- B20 PtAl in P213: CHGNet 0.3.0 (machine-learned potential) mean atomic volume 14.9 Å³ per atom
- orthorhombic Sr-Au-Bi compound Sr$_2$Au$_2$Bi in Immm: r²SCAN (remark: doubtful) energy relative to the Cmmm phase 58.55 meV atom⁻¹
- triclinic Zn$_5$Te$_2$SSe$_2$ in P1, ordering with P1 symmetry, 50% of pairs unlike: HSE06 energy relative to the P1 ordering with 67% unlike pairs 1.411 meV atom⁻¹
- triclinic C$_5$H$_5$NTe$_3$ in P$\bar{1}$, (001)-plane biaxial strain: +2.4%, cell clamped out of plane: SOGGA calculated E$_g$ (direct) 0.536 eV
- YScNb2Si2 in Ima2: SevenNet-0 (machine-learned potential) (remark: without LO-TO splitting) top zone-centre optical mode 306 cm^-1
- orthorhombic In$_2$Se (indium selenide) in Pnnm: r²SCAN a 11.46 Å, b-axis lattice constant 15.41 Å, c-axis lattice parameter 3.872 Å, mass per unit volume 5.994 g/cm^3, average distance from each atom to its closest neighbor 2.822 Å, minimum first-shell distance around Se 2.778 Å; vs experiment: In2Se (phase not stated): density = 6.17 g/cm³
- tetragonal ScIn$_2$AlN$_4$ (scandium indium aluminum nitride) in I4/mmm: MACE-MPA-0 (machine-learned potential) K$_0$ 199 GPa
- monoclinic AlGaO$_3$ (aluminum gallium oxide) in C2/c, (001)-plane biaxial strain: +1.6%, cell clamped out of plane: LAK calculated E$_g$ (direct) 3.916 eV; vs experiment: AlGaO3 (alloy, R-3c): band gap = 6.45 eV (film, XPS energy-loss onset)
- zinc-blende BeS, +1.5% (111) biaxial strain: PBEsol CBM effective mass 0.36 mₑ
- cubic Pt-Ni-Al compound PtNi$_3$Al$_4$ in Im$\bar{3}$m: OFR2 near-Fermi-level density of states (DOS, window half-width ≈ 0.2 eV) 0.399 states/eV per atom
- NbSn2 in I4/mmm: r²SCAN near-Fermi-level density of states (DOS, window half-width ≈ 0.2 eV) 0.365 states/eV per atom, mean magnitude of the group velocity on the Fermi surface 6.247 10⁵ m/s, energy relative to the Fddd phase 61.10 meV atom⁻¹
- C4H12CuN2O4 in P21/c, at 0.5 GPa: HSE06+D3 (remark: doubtful: two programs disagree under rVV10) CBM effective mass 4.95 mₑ
- theta-Al$_2$O$_3$, +3.38% shear deformation between [100] and [010]: HSE06 (remark: doubtful: the differences between the cells may be largely numerical noise or rounding) CBM effective mass 0.38 mₑ
- monoclinic Ba$_2$PbWO$_6$ (barium lead tungsten oxide) in C2/m: HSE06 mean atomic volume 16.1 Å³ per atom
- monoclinic CdBr$_3$ (cadmium bromide) in C2: PBEsol mean atomic volume 35.2 Å³ per atom
- monoclinic Ga$_2$Al$_3$AsSb$_4$ in Cm: r²SCAN directional harmonic mean hole mass ⟨1/m$_h$*⟩⁻¹ 0.152 mₑ